Q: What does HSE06 give for alpha-MoO3 (Pnma)?
A: The theoretical least direct gap is 4.24 eV.
As measured, MoO3 (orthorhombic alpha-MoO3, Pnma) has a smallest direct gap of 3.2 eV (nanostructure, diffuse reflectance spectroscopy).

Task: estimate the PBE result for orthorhombic K2NiP2 (Cmcm).
Answer: theoretical least direct gap 0.60 eV

Task: estimate the r²SCAN result for orthorhombic Cs2AlH3 (Cmcm).
Answer: theoretical least direct gap 1.19 eV

Task: estimate the HSE06 result for YB3O6 (Ibam).
Answer: theoretical least direct gap 7.20 eV

Task: estimate the HSE06 result for cubic RbYMgF6 (F-43m).
Answer: theoretical least direct gap 9.35 eV

Task: estimate the HSE06 result for BeAl2Te4 (I-4).
Answer: theoretical least direct gap 2.46 eV

Q: What does HSE06 give for HgHfN2 (R-3m)?
A: The theoretical least direct gap is 2.44 eV.

Q: What does HSE06 give for tetragonal CsCd2TlP2 (P4/nmm)?
A: The theoretical least direct gap is 1.42 eV.

Q: What does HSE06 give for rhombohedral RbTl4Br5 (R-3m)?
A: The theoretical least direct gap is 3.15 eV.

Q: What does HSEsol give for rhombohedral AgBS2 (R3)?
A: The theoretical least direct gap is 3.20 eV, the density is 2.89 g/cm³ and the energy above competing phases is 41 meV/atom.

Q: What does r²SCAN+U+rVV10 give for MnBrCl (Pmn21)?
A: The theoretical least direct gap is 3.67 eV.

Q: What does HSE06 give for monoclinic Sm6O8(O2) (C2/m) (remark: 4f levels left out)?
A: The theoretical least direct gap is 5.28 eV.